Computed values

At the GGA-PBEsol level, Y2Zn2Pb in P4/mbm shows a heat of formation of -0.45 eV per atom.

At the HSE level, Mg incorporated on the Ag sublattice in tetragonal silver gallium telluride (AgGaTe<sub>2</sub>) in #115 (1 in 8) shows a calculated widest DOS gap near the Fermi level E<sub>F</sub> of 0.438 eV and a calculated HOMO-LUMO gap of 0.000 eV. In the lab, undoped AgGaTe2 (chalcopyrite, I-42d) shows a band gap of 1.32 eV (direct).

According to GGA-PBEsol, the (100) facet of tetragonal In<sub>3</sub>CuLa in #107 (4.5 Å film) (remark: doubtful) has a density of states within about 0.2 eV of the Fermi energy of 0.668 states/eV per atom.

According to GGA-PBEsol, monoclinic Nb<sub>2</sub>TiC<sub>2</sub> in #15 has a heat of formation of -0.69 eV per atom.

At the LDA level, P incorporated on the Te sublattice in tetragonal Sc<sub>2</sub>SbTe in #123 (1 in 8) (remark: doubtful: it includes the strain energy of another functional's geometry) shows a substitutional energy of -0.82 eV.

At the optPBE-vdW level, the (11-20) facet of rhombohedral TiTa<sub>3</sub>C<sub>4</sub> in #166 (7.8 Å film) shows an E<sub>vac</sub> − E<sub>F</sub> of 4.15 eV.

According to r²SCAN, CuAl2-type dichromium boride has a unit cell dimension a of 5.109 Å and a unit-cell parameter c of 4.244 Å. As measured, it has a = 5.185, c = 4.316 Å (C16).

At the HSE level, the (311) facet of L12 Pt<sub>3</sub>Ti in #221 (5.9 Å film) shows an E<sub>vac</sub> − E<sub>F</sub> of 4.81 eV. Experimentally, Pt3Ti (Pm-3m) has a work function of 5.02 eV (single crystal, (111) face, ultraviolet photoelectron spectroscopy).

According to GGA-PBEsol, tetragonal Sn<sub>4</sub>Ir in #125 has a R(589 nm) of 61.55 %, an index of refraction at 589 nm of 3.520, an imaginary refractive index (589 nm) of 4.024, an index of refraction at 193 nm of 0.777 and an imaginary refractive index (193 nm) of 2.420.

At the r²SCAN+D3(BJ) level, F substituting for O (site 4 of 4) in monazite-type CaSeO4 in P21/c (1 in 16) shows a substitutional energy of -0.53 eV.

According to GGA-PBEsol, a neutral Ir vacancy defect in tetragonal InIr<sub>2</sub>Sc in #123 (32-atom cell) has a density of states within about 0.4 eV of the Fermi energy of 0.294 states/eV per atom.

At the r²SCAN level, a cobalt substitutional on copper (Co_Cu) in Ag2CuVTe4 in P-42m, no. 111 (1 in 4) shows a substitutional energy of 0.32 eV.

At the r²SCAN level, Cs2AgAuCl6 in I4/mmm shows a unit cell dimension a of 7.321 Å and a unit-cell parameter c of 11.18 Å. Measurements on it find a = 7.39, c = 11.03 Å (K7_6).

At the HSE level, the (10-10) surface of VGaO3 in P63/mmc (10.9 Å film) shows an E<sub>vac</sub> − E<sub>CBM</sub> of 3.36 eV.

According to SevenNet-0 (machine-learned potential), tetragonal GaNiScLu in #139 has a heat of formation of -0.56 eV per atom.

According to r²SCAN+rVV10, the (100) facet of orthorhombic PdSr<sub>3</sub>Ba<sub>2</sub> in #71 (8.8 Å film) has a density of states within about 0.2 eV of the Fermi energy of 0.959 states/eV per atom.